First-principles data

At the hybrid DFT (HSE06) level, MoPt<sub>2</sub> (Immm, No. 71) (pressure: 12 GPa) shows a calculated electronic band gap of 0.00 eV.
According to r²SCAN+D3(BJ), LaFBr2 (R3m) (on the lattice of LaFI2) (remark: doubtful: two programs disagree under rev-vdW-DF2) has a calculated electronic band gap of 4.34 eV.
At the hybrid DFT (HSE06) level, Ba<sub>2</sub>CuF<sub>6</sub> (I4/mmm, No. 139) (remark: doubtful) shows a calculated electronic band gap of 3.07 eV.
At the DD-RSH-CAM level, C<sub>10</sub>H<sub>14</sub>O<sub>4</sub>Pt (P-1, No. 2) (biaxially strained by -0.8% in the (001) plane) shows a calculated electronic band gap of 5.52 eV.
At the DFT (r2SCAN) level, CaNiSn (P4/nmm, No. 129) (-1% uniaxial deformation along [001]) shows a calculated electronic band gap of 0.00 eV.
According to rSCAN, BeCd<sub>3</sub>S<sub>4</sub> (I-42m, No. 121) (-1% uniaxial deformation along [110]) has a calculated electronic band gap of 2.06 eV.
According to HISS+SOC, SnHg<sub>4</sub>SeTe<sub>4</sub> (Imm2, No. 44) has a calculated electronic band gap of 0.85 eV.
At the BLYP level, Sc<sub>2</sub>IrCo (P4/mmm, No. 123) shows a calculated electronic band gap of 0.00 eV.
At the HSE06+D3(BJ) level, molybdenum hexafluoride (R-3, No. 148) (keeping the ReF<sub>6</sub> lattice) shows a calculated electronic band gap of 6.18 eV.
At the DFT (r2SCAN) level, kyanite (Al2SiO5) (P-1) (+1% biaxial strain in the (001) plane) (remark: doubtful: a label or description may not fit the structure that was computed) shows a calculated electronic band gap of 6.51 eV. In experiments on unstrained Al2SiO5 (kyanite, P-1), the band gap is 9.4 eV (300 K, normal-incidence specular reflectance).
At the DD-PBE0 level, C<sub>20</sub>H<sub>17</sub>ClN<sub>2</sub>O<sub>4</sub> (P1, No. 1) shows a calculated electronic band gap of 5.38 eV.
According to HSEsol, Rb2O8IBr (I-4m2) has a calculated electronic band gap of 4.62 eV.
According to r²SCAN+rVV10, Nb<sub>2</sub>WReS<sub>8</sub> (Pmm2, No. 25) (Pmm2 ordered phase, 0% dissimilar pairs) has a calculated electronic band gap of 0.00 eV.
At the hybrid DFT (HSE06) level, RbAg<sub>3</sub>Cl<sub>6</sub> (Cmmm, No. 65) shows a calculated electronic band gap of 0.00 eV.
According to hybrid DFT (HSE06), SnMoSe<sub>4</sub> (C2/m, No. 12) has a calculated electronic band gap of 0.00 eV.
According to DFT (r2SCAN), ordered Hf<sub>0.5</sub>Zr<sub>0.5</sub>SnS<sub>4</sub> (C2/m, No. 12) (biaxially strained by +2.4% in the (001) plane) has a calculated electronic band gap of 0.52 eV.
At the GW (G₀W₀@PBE) level, CdZnS2 (P-4m2) shows a calculated electronic band gap of 2.37 eV.
According to HSE03, O3-type sodium cobalt oxide (-1% uniaxial deformation along [1-100]) has a calculated electronic band gap of 3.73 eV.
According to evGW@r²SCAN, Hf<sub>2</sub>ZrSnS<sub>8</sub> (P1, No. 1) (pressure: 1.5 GPa) has a calculated electronic band gap of 1.56 eV.
At the DD-r²SCANH level, C<sub>8</sub>H<sub>32</sub>N<sub>4</sub>O<sub>16</sub>P<sub>4</sub> (I-4, No. 82) (pressure: 2 GPa) shows a calculated electronic band gap of 10.15 eV.
At the DFT (r2SCAN) level, Hg3Zn2Se5 (Cm) (+1% uniaxial strain along [100]) (remark: doubtful: the gap is so narrow that the bands may be crossed or inverted) shows a calculated electronic band gap of 0.09 eV.
According to DFT (r2SCAN), Cr<sub>2</sub>PtB<sub>2</sub> (Immm, No. 71) (keeping the Cr<sub>2</sub>NiB<sub>2</sub> lattice) has a calculated electronic band gap of 0.00 eV.
According to HISS, CuAu-I-type PtMn (+2.25% strain along [100], no Poisson relaxation) has a calculated electronic band gap of 0.00 eV. Measurements on unstrained PtMn (P4/mmm) find a band gap of 0 eV (metallic, no gap).
According to SCAN, V4Cr (R-3m) (-2% uniaxial strain along [0001]) has a calculated electronic band gap of 0.00 eV.
According to DD-r²SCANH, C<sub>5</sub>H<sub>8</sub>NO<sub>3</sub>PS (P2<sub>1</sub>/c, No. 14) (pressure: 1.5 GPa) has a calculated electronic band gap of 5.31 eV.
At the hybrid DFT (HSE06) level, CaZnSb<sub>2</sub> (I4/mmm, No. 139) shows a calculated electronic band gap of 0.00 eV.
At the PBEsol+DMFT level, RuNi<sub>5</sub> (Amm2, No. 38) (+3.6% (010) biaxial strain, out-of-plane dimension fixed) shows a calculated electronic band gap of 0.00 eV.
At the r²SCAN+rVV10 level, VSi (P213) shows a calculated electronic band gap of 0.00 eV.
At the hybrid DFT (HSE06) level, Au<sub>2</sub>ZnGa<sub>3</sub> (P-4m2, No. 115) shows a calculated electronic band gap of 0.00 eV.
According to rMS-RPBEl, SrTi<sub>2</sub>HfO<sub>6</sub> (P-6m2, No. 187) (keeping the SrAl<sub>2</sub>HfO<sub>6</sub> lattice) has a calculated electronic band gap of 0.00 eV.
At the HSE06+D3(BJ) level, C<sub>2</sub>N<sub>4</sub>O<sub>4</sub>S<sub>3</sub> (C2/c, No. 15) (pressure: 4.5 GPa) shows a calculated electronic band gap of 2.39 eV.
At the HISS level, CoNi<sub>2</sub>Ga (P4/mmm, No. 123) shows a calculated electronic band gap of 0.00 eV.